{"formula": "Ti3C2 MXene", "sg": "P63/mmc", "case": "at 6 GPa", "xc": "PBEsol", "average volume per atom [A^3/atom]": 12}
{"formula": "Cd5HgTe6", "sg": "P3m1", "xc": "PBE", "average volume per atom [A^3/atom]": 36}
{"formula": "LiVBr4", "sg": "I41md", "xc": "PBE", "remark": "doubtful: it includes the strain energy of another functional's geometry", "enthalpy of formation [eV/atom]": -1.1}
{"formula": "LuScSi2O7", "sg": "C2", "xc": "PBEsol", "low-frequency dielectric constant": 10}
{"formula": "FeAuNi2", "sg": "R-3m", "xc": "PBE", "magnetic moment per atom [Bohr magnetons per atom]": 1.0}
{"formula": "Mg2Cd3Hg3S8", "sg": "P222", "xc": "PET-OMAD-S+D3(BJ) (machine-learned potential)", "lowest optical-branch frequency at the BZ center (negative for an imaginary mode) [1/cm]": 20.20}
{"formula": "cubic PbHfO3", "case": "6 GPa", "xc": "PBE", "average volume per atom [A^3/atom]": 14, "observed": "PbHfO3 (Pbam) at ambient pressure: volume = 13.97 Å³/atom (diffraction)"}
{"formula": "Li4AgCuBi2", "sg": "R3m", "xc": "PET-MAD-S 1.6 (machine-learned potential)", "enthalpy of formation [eV/atom]": -0.4}